orthorhombic BaYCuSeS2 (space group Cmcm, no. 63), mobile electrons
functional: r2SCAN+SOC
Seebeck coefficient at 300 K (doping 1e+18 per cm³): -456 μV/K
Seebeck coefficient at 300 K (doping 1e+19 per cm³): -262 μV/K
Seebeck coefficient at 300 K (doping 1e+20 per cm³): -97 μV/K
Seebeck coefficient at 300 K (doping 1e+21 per cm³): -23 μV/K

wurtzstannite Cu2MnGeS4, temp. 300 K
functional: DFT (r2SCAN)
lattice thermal conductivity within one 100 nm grain (a): 2.8 W/(m K)
lattice thermal conductivity within one 100 nm grain (b): 2.3 W/(m K)
lattice thermal conductivity within one 100 nm grain (c): 2.9 W/(m K)

rhombohedral CsLuS2 (space group R-3m, no. 166), temp. 300 K
functional: r2SCAN+rVV10
lattice thermal conductivity (a): 4.9 W/(m K)
lattice thermal conductivity (b): 4.9 W/(m K)
lattice thermal conductivity (c): 3.1 W/(m K)

monoclinic Ti3O5(OH)2 (space group C2/m, no. 12), p-type carriers
functional: HSE06+SOC
remark: The holes are so heavy that they may hop rather than move in bands, which the calculation assumes
Seebeck coefficient at 900 K (doping 1e+18 per cm³): 870 μV/K
Seebeck coefficient at 900 K (doping 1e+19 per cm³): 671 μV/K
Seebeck coefficient at 900 K (doping 1e+20 per cm³): 473 μV/K
Seebeck coefficient at 900 K (doping 1e+21 per cm³): 275 μV/K

spinel CdSc2Se4, temp. 300 K
functional: r2SCAN+rVV10
lattice thermal conductivity: 4.9 W/(m K)
isotopically pure lattice thermal conductivity: 5.0 W/(m K)
lattice thermal conductivity in 100 nm grains: 2.6 W/(m K)
lattice thermal diffusivity: 3.2 mm²/s
isochoric heat capacity: 1.55 MJ/(m³ K)
heat capacity weighted anharmonic linewidth percent of frequency: 1.6

orthorhombic Ba2ScAlSe5 (space group Cmc21, no. 36), temp. 600 K
functional: r2SCAN+rVV10
median free path (heat carriers): 10 nm
median speed (heat carriers): 1.8 km/s
median lifetime (heat carriers): 5.1 ps

Y3NbO7 (space group C2221), holes
functional: HSE06+SOC
Seebeck coefficient at 900 K (doping 1e+18 per cm³): 756 μV/K
Seebeck coefficient at 900 K (doping 1e+19 per cm³): 558 μV/K
Seebeck coefficient at 900 K (doping 1e+20 per cm³): 361 μV/K
Seebeck coefficient at 900 K (doping 1e+21 per cm³): 179 μV/K

Sr2CuO4 (space group I4/mmm)
functional: DFT (r2SCAN)
resistivity at 300 K (a): 22 μΩ cm
resistivity at 300 K (c): 620 μΩ cm

hcp Co, temp. 300 K
functional: DFT (r2SCAN)
cubic forces at classical thermal displacements percent of harmonic: 17
four phonon percent of heat carrying phonons scattering: 29
tunnelling percent of conductivity: 0.00

BaMgTaN3 (space group Cmcm)
functional: DFT (r2SCAN)
electronic permittivity: 6.45
ionic permittivity: 18.9
refractive index: 2.54
birefringence: 0.238
reflectance below the gap: 0.189
electronic polarisability: 13.5 Å³ per formula unit

rhombohedral BiAsTeSe2 (space group R3m, no. 160)
functional: r2SCAN and r2SCAN+rVV10
highest polar longitudinal frequency: 212 cm-1

orthorhombic MgZnO2 (space group Pna21, no. 33), mobile electrons
functional: r2SCAN+SOC
Seebeck coefficient at 600 K (doping 1e+18 per cm³): -435 μV/K
Seebeck coefficient at 600 K (doping 1e+19 per cm³): -242 μV/K
Seebeck coefficient at 600 K (doping 1e+20 per cm³): -87 μV/K

orthorhombic Hg2BeTe3 (space group Cmc21, no. 36), p-type carriers
functional: HSE06+SOC
Seebeck coefficient at 900 K (doping 1e+18 per cm³): 559 μV/K
Seebeck coefficient at 900 K (doping 1e+19 per cm³): 372 μV/K
Seebeck coefficient at 900 K (doping 1e+20 per cm³): 197 μV/K
Seebeck coefficient at 900 K (doping 1e+21 per cm³): 64 μV/K

tetragonal SrPd2As2 (space group I4/mmm, no. 139)
functional: DFT (r2SCAN)
phonon-limited resistivity at 300 K: 30.0 μΩ cm
observed: resistivity 20 μΩ cm (in the basal plane, 300 K, four-probe ac)

orthorhombic BaPbSi2O6 (space group Cmcm, no. 63)
functional: DFT (r2SCAN)
static permittivity: 9.6

BaTiSi3O9 (space group P-6c2)
functional: DFT (r2SCAN)
mean on site force constant (Ba): 72 N/m
mean on site force constant (Ti): 376 N/m
mean on site force constant (Si): 739 N/m
mean on site force constant (O): 329 N/m

cubic Mg4P6ON12 (space group I-43m, no. 217)
functional: DFT (r2SCAN)
rms displacement along one axis at 298 K (Mg): 0.073 Å
rms displacement along one axis at 298 K (P): 0.053 Å
rms displacement along one axis at 298 K (O): 0.073 Å
rms displacement along one axis at 298 K (N): 0.067 Å

spinel CdAl2S4, p-type carriers
functional: r2SCAN+SOC
Seebeck coefficient at 600 K (doping 1e+18 per cm³): 756 μV/K
Seebeck coefficient at 600 K (doping 1e+19 per cm³): 558 μV/K
Seebeck coefficient at 600 K (doping 1e+20 per cm³): 360 μV/K
Seebeck coefficient at 600 K (doping 1e+21 per cm³): 164 μV/K

orthorhombic SrLu2O4 (space group Pnma, no. 62), temp. 300 K
functional: DFT (r2SCAN)
cubic forces at classical thermal displacements percent of harmonic: 15
four phonon percent of heat carrying phonons scattering: 5
tunnelling percent of conductivity: 6

rhombohedral NdAl3(BO3)4 (space group R32, no. 155)
functional: DFT (r2SCAN)
isochoric specific heat at 298 K: 0.634 J/(g K)

rhombohedral BaCo2(PO4)2 (space group R-3, no. 148), temp. 300 K
functional: r2SCAN+U
median speed (heat carriers along the best direction): 2.2 km/s
median lifetime (heat carriers along the best direction): 6.1 ps

hexagonal Cs2SnGe3O9 (space group P63/m, no. 176)
functional: DFT (r2SCAN)
rms displacement at 298 K (O, c): 0.121 Å
rms displacement at 298 K (O, perpendicular to c): 0.107 Å

Mg2In (space group P-62m)
functional: DFT (r2SCAN)
highest phonon frequency: 246 cm-1
mean phonon frequency: 147 cm-1
Debye temperature of the mean phonon frequency: 282 K
widest phonon gap: 8 cm-1
zero point energy: 27.3 meV/atom
isochoric specific heat at 298 K: 0.436 J/(g K)

cubic Er2CdS4 (space group Fd-3m, no. 227), temp. 600 K
functional: DFT (r2SCAN)
frequency below which heat is carried in 100 nm grains (50%): 41 cm-1
frequency below which heat is carried in 100 nm grains (90%): 110 cm-1

monoclinic MgRuO4 (space group P21/c, no. 14), temp. 600 K
functional: DFT (r2SCAN)
lattice thermal conductivity within one 100 nm grain (a): 2.8 W/(m K)
lattice thermal conductivity within one 100 nm grain (b): 3.8 W/(m K)
lattice thermal conductivity within one 100 nm grain (c): 4.8 W/(m K)

cubic FrOs2O6 (space group Fd-3m, no. 227)
functional: DFT (r2SCAN)
rms displacement along one axis at 0 K (Fr): 0.041 Å
rms displacement along one axis at 0 K (Os): 0.025 Å
rms displacement along one axis at 0 K (O): 0.057 Å

orthorhombic FeAlO3
functional: r2SCAN+U
isochoric specific heat at 298 K: 0.665 J/(g K)

tetragonal MgGaAlO4 (space group P4122, no. 91)
functional: DFT (r2SCAN)
powder d: 0.00 pm/V
largest d with pump and harmonic polarised alike: 0.00 pm/V

orthorhombic RbPbPS4 (space group P212121, no. 19)
functional: r2SCAN and r2SCAN+rVV10
electronic permittivity: 4.90
ionic permittivity: 11.9
refractive index: 2.21
birefringence: 0.337
reflectance below the gap: 0.143
electronic polarisability: 25.0 Å³ per formula unit

orthorhombic AgPdCrO4 (space group Imma, no. 74), temp. 600 K
functional: r2SCAN+U
frequency below which heat is carried in 100 nm grains (50%): 162 cm-1
frequency below which heat is carried in 100 nm grains (90%): 341 cm-1

orthorhombic CuScZrS4 (space group Imma, no. 74)
functional: DFT (r2SCAN)
rms displacement along one axis at 0 K (Cu): 0.050 Å
rms displacement along one axis at 0 K (Sc): 0.047 Å
rms displacement along one axis at 0 K (Zr): 0.040 Å
rms displacement along one axis at 0 K (S): 0.050 Å

Ag2CdSiSe3S (space group Cm)
functional: r2SCAN and r2SCAN+rVV10
remark: signs depend on the cell's orientation
Pockels coefficient (r51): 2.62 pm/V
Pockels coefficient (r13): 2.35 pm/V
Pockels coefficient (r23): -2.32 pm/V
Pockels coefficient (r42): -2.28 pm/V
Pockels coefficient (r11): 1.43 pm/V
Pockels coefficient (r31): 1.00 pm/V